Computed values

We ran DFT (PBE) on ordered Sr$_{0.5}$Ca$_{0.5}$CuSe$_2$ [P4/mmm] and found that its ΔE$_f$ is -0.94 eV per atom.
We ran PET-OMat-S (machine-learned potential) on Cu$_4$AgCo [Cm] and found that its shear modulus (VRH average) is 42.28 GPa, its E$_{Hill}$ is 114.7 GPa, its Poisson's ratio (Hill) is 0.356, its polycrystalline longitudinal elastic wave velocity v$_l$ is 4.541 km s⁻¹, its transverse elastic wave velocity in the polycrystal is 2.146 km s⁻¹ and its Debye temperature (elastic) is 308.2 K.
When ordered Ta$_{0.5}$Nb$_{0.5}$Al$_3$ [C2/m] (P = 2 GPa) is calculated with PW91, the density of states within about 0.2 eV of the Fermi energy is 0.132 states/eV per atom.
We ran DFT (PBEsol) on AgCoBr$_2$ [R3m] and found that its density ρ is 5.647 g/cm³, its mean nearest-neighbor separation is 2.443 Å, its unit cell dimension a is 3.932 Å and its average Co-site bond length (4 nearest neighbors) is 2.390 Å.
We ran DFT (PBE) on Cr5Ga11Al2 [Amm2] and found that its ΔE$_f$ is -0.01 eV per atom.
We ran DFT (r2SCAN) on V$_3$CN$_2$ [C2/m] and found that its ΔE$_f$ is -0.98 eV per atom.
We ran DFT (PBEsol) on ordered Ge$_{0.25}$Si$_{0.75}$O$_2$ [Immm] and found that its unit cell dimension a is 5.465 Å, its length of lattice vector b is 5.994 Å, its lattice parameter c is 6.042 Å, its density ρ is 4.779 g/cm³ and its mean nearest-neighbor separation is 1.779 Å.
When Cu15Al4 [P4/mmm] (+3% biaxial strain in the (001) plane) is calculated with PET-OMat-S (machine-learned potential), the strain energy is 4.948 meV atom⁻¹ and the mean in-plane normal stress in the tension-positive convention is 1.736 GPa.
When ZrO2 (tetragonal, P42/nmc) is measured, the smallest direct gap is 5.87 eV (film, nanostructure, 5 nm layers in Al2O3 nanolaminate, Al2O3 absorption subtracted, optical transmission and reflection). When ZrO2 [P42/nmc] (+2% uniaxial strain along [100]) is calculated with GW (G₀W₀@PBE), the calculated direct gap E$_g$,dir is 5.537 eV.
When RbO4Cl [F-43m] is calculated with PBE0@PBE, the calculated band gap is 7.79 eV.
When HfTi3O8 [Immm] (+2.25% biaxial strain in the (001) plane) is calculated with DFT (PBEsol), the lowest zone-centre optic mode frequency (negative when imaginary) is -194.0 cm^-1, the one-third of the trace of the high-frequency dielectric tensor is 7.198 and the static refractive index n(0) averaged over directions is 2.683.
When Zr2N2S [P-3m1] (+2.4% biaxial strain in the (11-20) plane, other dimensions held) is calculated with DFT (PBEsol), the hole conductivity effective mass (directional harmonic mean) is 0.424 m₀, the strain energy is 17.70 meV atom⁻¹ and the mean in-plane normal stress in the tension-positive convention is 8.109 GPa.
We ran HSE06@PBE on NbLiO$_2$S [Cc] (under biaxial strain of +0.75% in the (001) plane) and found that its calculated band gap is 1.81 eV.
In experiments on BaCd2P2 (P-3m1), the band gap is 1.46 eV (powder, photoluminescence). When BaCd2P2 [P-3m1] is calculated with hybrid DFT (HSE06), the calculated band gap is 1.51 eV.
We ran PET-OMAD-S (machine-learned potential) on CoNi3Si8 [Pmmm] (+1% biaxial strain in the (001) plane) and found that its average volume per atom is 13.0 Å3/atom.
We ran SevenNet-l3i5 (machine-learned potential) on Hf2TaMoSi4 [Pmm2] (remark: doubtful: it relaxed to a cell whose proportions differ from the given one's by over 8%) and found that its shear modulus (VRH average) is 47.14 GPa and its E$_{Hill}$ is 127.5 GPa.